Calculated properties

## Fe2Co3Ni3 in P-4m2, -1% biaxial strain in the (001) plane
PET-OMat-S (machine-learned potential) results
volume: 11 Å^3/atom

## cobalt blue (CoAl₂O₄), +3.6% biaxial strain in the (001) plane
PBE+U results
computed band gap: 3.8 eV
measured: CoAl2O4 (Fd-3m): band gap 3.9 eV (powder, nanostructure, diffuse reflectance)

## HgZnTe2 in R3m, +1% biaxial strain in the (0001) plane
Stillinger-Weber (force field) results
volume: 31 Å^3/atom

## rock-salt TiN in Fm-3m
LDA results
average DOS within approximately ±0.2 eV of the Fermi level: 0.391 states/eV per atom
⟨vF⟩: 7.482 10⁵ m/s
G_Hill: 213.2 GPa
aggregate Young's modulus Y (VRH): 523.7 GPa
elastic constant C11: 693.2 GPa
elastic constant C12: 134.8 GPa
measured: shear modulus 192 GPa (cubic), Young's modulus 340 GPa, C11 625 GPa (cubic), C12 165 GPa (cubic)

## Ga3As2Sb in I-4m2, on the lattice of Al3As2Sb
PBEsol results
average nearest-neighbour interatomic distance: 2.511 Å
average Ga-site bond length (4 nearest neighbors): 2.532 Å

## Fe5Co2PdNi2 in P4/mmm, +1.5% uniaxial strain along [001]
PBE results
lattice parameter a: 2.956 Å
length of lattice vector c: 13.76 Å
theoretical density: 8.578 g/cm³
average nearest-neighbour interatomic distance: 2.479 Å
shortest Ni–neighbor distance in the first coordination shell: 2.459 Å
first-shell Ni bond distance (max.): 2.663 Å

## anti-CdCl2-type dicesium oxide, at 0.5 GPa
r2SCAN results
ΔV/V0: -4.803 %

## BaMoO₃ in Pm-3m, #221, on the lattice of BaPbO3
SevenNet-l3i5 (machine-learned potential) results
elastic constant C11: 84.40 GPa
elastic constant C12: 116.6 GPa
elastic constant C44: 44.22 GPa

## Al₄O₈Sn in C2/m, #12
SevenNet-0 (machine-learned potential) results
bulk modulus K: 152 GPa

## AlGaIn₂O₆ in R3, #146, +4.5% biaxial strain in the (10-10) plane, other dimensions held
HSE03 results
computed band gap: 2.8 eV

## cubic zinc monosulfide, -0.5% biaxial strain in the (001) plane
Stillinger-Weber (force field) results
min. optical phonon freq. at Γ (imag. as negative): 474.2 cm^-1

## Co2SSb2O in Pm, +1.5% biaxial strain in the (010) plane
PBE results
first-shell S bond distance (max.): 2.503 Å
lattice strain perpendicular to the (010) planes: -1.311 %

## BiPb₁₁ in Pmm2, #25, +1.6% uniaxial strain along [001]
PBEsol results
remark: doubtful: the k-mesh, or the interpolation on it, may be too coarse
lattice parameter a: 3.454 Å
b: 17.06 Å
length of lattice vector c: 6.109 Å
average nearest-neighbour interatomic distance: 3.453 Å
shortest Bi–neighbor distance in the first coordination shell: 3.454 Å
first-shell Bi bond distance (max.): 3.558 Å

## MoReS₂Se₂ in Cm, #8, -0.8% uniaxial strain along [010]
PBE+D3(BJ) results
volume: 18 Å^3/atom

## N₄Nb₃Ti in P-6m2, #187, -3% biaxial strain in the (0001) plane
PBE results
average DOS within approximately ±0.2 eV of the Fermi level: 0.325 states/eV per atom
strain energy: 44.72 meV per atom
average in-plane normal stress (+ tensile, − compressive): -23.38 GPa

## Ba₂LaO₆Ta in R-3, #148, +1% biaxial strain in the (0001) plane
HSE06@PBE results
computed lowest direct band-gap energy E_dir: 5.419 eV

## MnCl3, sheet
r2SCAN results
largest single-site spin moment (m_max): 3.811 μ_B

## PdAuSn8 in C222, -3% biaxial strain in the (100) plane
r2SCAN results
volume: 24 Å^3/atom

## Ga₄PbSn₃ in I-42m, #121, at 0.5 GPa
PBEsol results
remark: doubtful
average DOS within approximately ±0.2 eV of the Fermi level: 0.488 states/eV per atom

## CsCNS in Pnma, +0.5% biaxial strain in the (001) plane
PBEsol results
remark: doubtful
harmonic mean of the directional hole effective masses: 5.105 m_0

## NdVO3 in Pm-3m
PBEsol results
average DOS within approximately ±0.2 eV of the Fermi level: 1.519 states/eV per atom
spin polarisation in the vicinity of the Fermi level: 73.94 %
largest single-site spin moment (m_max): 3.169 μ_B

## SeTe₃Zr₂ in P-3m1, #164
PBE+D3(BJ) results
average DOS within approximately ±0.4 eV of the Fermi level: 0.456 states/eV per atom

## As₃Sb in Pm, #6, +1.6% uniaxial strain along [001]
PBEsol+D3(BJ) results
strain energy: 2.788 meV per atom
longitudinal stress in uniaxial tension (+) or compression (−): 2.342 GPa

## Si3GeO8 in Cmmm
PBE results
bulk modulus K: 253 GPa

## MgO₂Zn in P3m1, #156
PBEsol results
lattice parameter a: 3.265 Å
length of lattice vector c: 5.124 Å
theoretical density: 4.271 g/cm³
average nearest-neighbour interatomic distance: 1.971 Å

## diamond-cubic germanium in Fd-3m, #227
GFN1-xTB (tight binding) results
G_Hill: 33.34 GPa
aggregate Young's modulus Y (VRH): 86.22 GPa
elastic constant C11: 104.5 GPa
elastic constant C12: 51.88 GPa
elastic constant C44: 39.04 GPa
Poisson's ratio from the Hill-averaged bulk and shear moduli: 0.293
measured: shear modulus 54.5 GPa (isotropic aggregate from single-crystal elastic data), Young's modulus 131.6 GPa (isotropic aggregate from single-crystal data), C11 128.35 GPa (single crystal, 298 K), C12 48.3 GPa (single crystal, 298 K, adiabatic), C44 66.66 GPa (single crystal, 298 K), Poisson's ratio 0.207 (isotropic average of measured elastic constants)

## La2NiTiO6 in P4/mmm
PBEsol results
remark: doubtful
largest single-site spin moment (m_max): 0.485 μ_B
measured: La2NiTiO6 (P21/c): ordered moment 2.05 μB (for Ni, 1.5 K, neutron powder diffraction)

## ilmenite-type potassium metaantimonate, +4.5% shear strain between [0001] and [11-20]
PBE results
strain energy: 2.173 meV per atom
shearing stress: 0.967 GPa

## HfO₄Sn in P2/c, #13, -3.6% biaxial strain in the (010) plane, other dimensions held
SevenNet-l3i5 (machine-learned potential) results
strain energy: 41.76 meV per atom
average in-plane normal stress (+ tensile, − compressive): -14.02 GPa

## NbTe2, sheet, on the lattice of MoTe2
PBE results
average DOS within approximately ±0.2 eV of the Fermi level: 1.239 states/eV per atom

## AsS₃Tl₃ in R3m, #160, +4.5% shear strain between [0001] and [11-20]
WC results
harmonic mean of the directional hole effective masses: 0.346 m_0

## MoN₂W in P3m1, #156, -0.8% biaxial strain in the (0001) plane
PBE results
lattice parameter a: 2.835 Å
length of lattice vector c: 11.56 Å
theoretical density: 12.70 g/cm³
average nearest-neighbour interatomic distance: 2.157 Å
shortest N–neighbor distance in the first coordination shell: 2.131 Å
first-shell N bond distance (max.): 2.249 Å